Computed values

| formula | symmetry | system | method | remark | calculated energy gap [eV] | experiment |
|---|---|---|---|---|---|---|
| 3R-molybdenum(IV) selenide | - | - | evGW0@r2SCAN | - | 1.29 | MoSe2 (R3m): optical gap = 1.54 eV (nanostructure, 1 layer, photoluminescence) |
| lead indium tantalate (Pb₂InTaO₆) | #123 | - | HLE17 | - | 2.04 | - |
| LiYS₂ | #141 | - | PBEsol | - | 1.79 | - |
| FeIrRhGe | F-43m | - | HSE06 | - | 0.00 | - |
| W₃MoSe₈ | #187 | (0001) plane strained biaxially by +2.4%, remaining dimensions unchanged | HSE06 | - | 0.98 | - |
| Ta₃NbW₂Ag₂ | #25 | at the lattice parameters of Ta₃NbW₂Ru₂ | HISS+SOC | - | 0.00 | - |
| Mo₄Ag | #2 | - | r2SCAN+SOC | - | 0.00 | - |
| MoCo2 | Cmcm | - | HSE06 | - | 0.00 | - |
| PtSeSO₈ | #8 | (010) plane strained biaxially by +1.6%, remaining dimensions unchanged | HSE06+D3(BJ) | - | 3.58 | - |
| chalcopyrite GaAlAs₂ | - | - | HSE06 | - | 2.11 | - |
| Zr2PdAl3 | R-3m | +1.5% uniaxial strain along [1-100] | optB88-vdW | - | 0.00 | - |
| Nb₂CoIr₃ | #166 | - | HSE06 | doubtful: the cell isn't fully relaxed | 0.00 | - |
| SrMgAl₄ | #65 | - | HSE06 | - | 0.00 | - |
| MgAgInSn | #8 | - | HSE06 | - | 0.00 | - |
| Ti₅MoAu₂ | #115 | - | HSE06 | - | 0.00 | - |
| Ni₂PtAu₉ | #12 | - | PBEsol | - | 0.00 | - |